Calculated properties

Crystal; Symmetry; experiment; Method; Remark; Incompressibility [GPa]
rhombohedral ScCsS₂; R3m; -; PET-OMat-S (machine-learned potential); -; 45
trigonal Mg₅SrP₄; P3̄m1; -; MACE-MPA-0 (machine-learned potential); -; 61
hexagonal Al₃Ni₂CoZr₃; P6̄2m; -; r2SCAN; -; 149
tetragonal AlRh₂Mg₂; P4/mbm; -; SevenNet-l3i5 (machine-learned potential); -; 117
orthorhombic Tl₃Au₃Ba; Pmmn; -; PBEsol; -; 56
orthorhombic PdRb₂Cl₃I; Amm2; -; PBEsol; -; 12
tetragonal NiPd₃PtFe₅; P4mm; -; PBEsol; -; 206
Ti8Nb; I4/mmm; -; PBEsol; -; 122
monoclinic Al₂MgBa; C2/m; -; r2SCAN; -; 36
SrAg2GeS4; I222; -; PBEsol; -; 51
Sr2CaIr; Pnma; -; PBEsol; -; 31
Ta3Se4; P63/m; -; PBEsol; -; 90
trigonal Hf₂YBa₃O₉; P3̄m1; -; MACE-MPA-0 (machine-learned potential); -; 120
CaSnZnCdO4; Pm; -; MACE-MPA-0 (machine-learned potential); doubtful: the cell is unstable against strain in DFT; 67
chalcopyrite ZnGeP2; I-42d; bulk modulus 79 GPa (energy-dispersive x-ray diffraction in a diamond anvil cell); HSE12s; -; 84
monoclinic GaHg₂CuTe₃S; Cm; -; SevenNet-0 (machine-learned potential); -; 39
orthorhombic IrRuMo₄W₂; Pmmm; -; r2SCAN; -; 305
Co2PdPtNi8; C2/m; -; EAM (force field); -; 188
tetragonal CuO; P4₂/mmc; -; HSE06; -; 158
monoclinic Zn₂HgSe₃; Cc; -; PBEsol; -; 60
tetragonal InMg₂CaO; P4/mmm; -; SevenNet-0 (machine-learned potential); -; 80
CsCaMnCl6; C2; -; PBEsol; -; 14
tetragonal ScGe₂TaO₈; I4̄m2; -; SevenNet-0+D3(BJ) (machine-learned potential); -; 206
orthorhombic Pt₄Ni₃CoFe₄; Imm2; -; MACE-MPA-0 (machine-learned potential); -; 211
CaMg5La2; I4/mmm; -; PBEsol; -; 32
Ba2CaFeO6; Fm-3m; -; PBEsol; -; 120
monoclinic FeKCl₄; P2₁/c; -; MACE-MPA-0 (machine-learned potential); -; 10
tetragonal InAu₂Mg₃; P4/mmm; -; PBEsol; -; 67
hexagonal Cu₃Sc₃SiGe₂; P6̄2m; -; PBEsol; -; 120
monoclinic Sn₄Zn₂Sr₃; C2/m; -; PET-MAD-S 1.6 (machine-learned potential); -; 36
tetragonal CuPt₅W₄; P4/mmm; -; MACE-MPA-0 (machine-learned potential); -; 264
triclinic Pb₃TeSeBr₂; P1̄; -; PET-MAD-S 1.6 (machine-learned potential); -; 14